DFT results

At the DFT (PBEsol) level, Hf4CN3 (Pm-3m) shows a DOS near EF (about ±0.2 eV) of 0.256 states/eV per atom, a G_Hill of 190.4 GPa, a polycrystalline Young's modulus (Hill) of 466.4 GPa, a C11 of 627.4 GPa, a C12 of 110.4 GPa and a C44 of 154.9 GPa.
According to LDA (VWN), V3Co (Pm-3n) has a DOS near EF (about ±0.2 eV) of 0.817 states/eV per atom.
According to DFT (PBEsol), beta′-ZnCu has a DOS near EF (about ±0.2 eV) of 0.245 states/eV per atom, an average band velocity magnitude at EF of 13.48 10⁵ m/s, a G_Hill of 37.09 GPa, a polycrystalline Young's modulus (Hill) of 102.0 GPa, a C11 of 143.8 GPa and a C12 of 132.7 GPa. As measured, it has a shear modulus of 36.9 GPa (298 K, Hill average of single-crystal elastic constants, ultrasonic), a C11 of 129.1 GPa (single crystal) and a C12 of 109.7 GPa (experiment). As measured, ZnCu (bcc) has a Young's modulus of 98.067 GPa (polycrystal).
According to DFT-LDA, rock-salt zirconium nitride (Fm-3m, no. 225) has a DOS near EF (about ±0.2 eV) of 0.326 states/eV per atom, an average band velocity magnitude at EF of 10.37 10⁵ m/s, an unscreened plasma energy averaged over polarisation directions of 8.913 eV and a direction-averaged ρλ of 6.585 10⁻¹⁶ Ω m². In the lab, ZrN (Fm-3m) shows a plasma energy of 8.08 eV (film, Drude-Lorentz fit to a published dielectric function).
According to DFT (PBE), ZrTi2C3 (I4/mmm, no. 139) (in the unit cell of Ti2VC3) has a DOS near EF (about ±0.2 eV) of 0.125 states/eV per atom.
At the DFT (PBEsol) level, silver (strained +1.5% in shear between [110] and [001]) (remark: doubtful) shows a DOS near EF (about ±0.2 eV) of 0.263 states/eV per atom and a strain energy Es of 0.147 meV/atom.
According to DFT (PBEsol), NbTa2CN2 (P3m1, no. 156) has a DOS near EF (about ±0.2 eV) of 0.400 states/eV per atom, a G_Hill of 217.7 GPa, a polycrystalline Young's modulus (Hill) of 536.4 GPa, a C11 of 610.5 GPa, a C12 of 205.4 GPa and a C13 of 135.8 GPa.
According to DFT-LDA, CsCl-type MgLu has a DOS near EF (about ±0.2 eV) of 1.166 states/eV per atom and an average band velocity magnitude at EF of 3.452 10⁵ m/s.
According to DFT (PBEsol), CdNaSi (P4/nmm, no. 129) has a DOS near EF (about ±0.2 eV) of 0.392 states/eV per atom, an unscreened plasma energy averaged over polarisation directions of 4.598 eV, a bare in-plane plasma frequency ωp,ab of 5.325 eV, a Drude plasma energy ħω_p along the c axis of 2.587 eV, a direction-averaged ρλ of 17.31 10⁻¹⁶ Ω m² and a ρλ figure of merit for basal-plane transport of 13.35 10⁻¹⁶ Ω m².
According to DFT (PBE), CsCl-type PdBe has a DOS near EF (about ±0.2 eV) of 0.418 states/eV per atom, an average band velocity magnitude at EF of 6.003 10⁵ m/s, a G_Hill of 64.88 GPa, a polycrystalline Young's modulus (Hill) of 173.3 GPa, a C11 of 239.6 GPa and a C12 of 143.7 GPa.
According to DFT (PBEsol), CaF2-type cobalt disilicide (-1% [001] uniaxial strain) has a DOS near EF (about ±0.2 eV) of 0.339 states/eV per atom, an average band velocity magnitude at EF of 7.523 10⁵ m/s, an unscreened plasma energy averaged over polarisation directions of 6.463 eV, a bare in-plane plasma frequency ωp,ab of 6.496 eV, a Drude plasma energy ħω_p along the c axis of 6.397 eV and a direction-averaged ρλ of 9.221 10⁻¹⁶ Ω m². Experimentally, unstrained CoSi2 (Fm-3m) has a plasma energy of 5.8 eV (optical).
At the DFT-LDA level, TiBeSi (P6_3/mmc, no. 194) shows a DOS near EF (about ±0.2 eV) of 0.270 states/eV per atom, a G_Hill of 114.3 GPa, a polycrystalline Young's modulus (Hill) of 274.1 GPa, a C11 of 331.9 GPa, a C12 of 77.18 GPa and a C13 of 96.26 GPa.
At the r2SCAN meta-GGA level, InPt5P (P4/mmm, no. 123) shows a DOS near EF (about ±0.2 eV) of 0.173 states/eV per atom.
At the DFT (PBEsol) level, NbTaZr2N4 (P-6m2, no. 187) shows a DOS near EF (about ±0.2 eV) of 0.383 states/eV per atom, a G_Hill of 171.9 GPa, a polycrystalline Young's modulus (Hill) of 434.0 GPa, a C11 of 550.6 GPa, a C12 of 189.4 GPa and a C13 of 164.9 GPa.
At the SCAN level, TaC2 (P6/mmm, no. 191) (in the unit cell of TaB2) shows a DOS near EF (about ±0.2 eV) of 0.451 states/eV per atom and an average band velocity magnitude at EF of 8.351 10⁵ m/s.
According to DFT (PBE), α-thallium (at a pressure of 0.5 GPa) has a DOS near EF (about ±0.2 eV) of 0.437 states/eV per atom and an average band velocity magnitude at EF of 10.84 10⁵ m/s.